Computed values

Formula  Space group  System  experiment  Functional  Volume [Å³ per atom]
In$_{4}$GaP$_{2}$As$_{3}$  Imm2, No. 44  +3% biaxial strain parallel to (001)  -  HISS  26.4
ZrRh2  Fd-3m  -  -  TM  16.3
Co$_{2}$IrAl$_{3}$ intermetallic  P4/mmm, No. 123  -  -  r²SCAN  12.1
fct PtCo  -  -  volume 13.34 Å³/atom (diffraction)  GGA-PBEsol  12.9
CsKAgSb (cesium potassium silver antimonide)  P2$_{1}$/m, No. 11  -2.4% biaxial strain parallel to (001)  -  GGA-PBEsol  35.8
Zr$_{2}$CN  R-3m, No. 166  -  -  DFT-LDA  12.1
Sn$_{2}$Si$_{3}$Ge$_{5}$  R3m, No. 160  -  -  GGA-PBEsol  24.0
Cu$_{2}$K$_{2}$SeS  C2/m, No. 12  -  -  HSE  23.3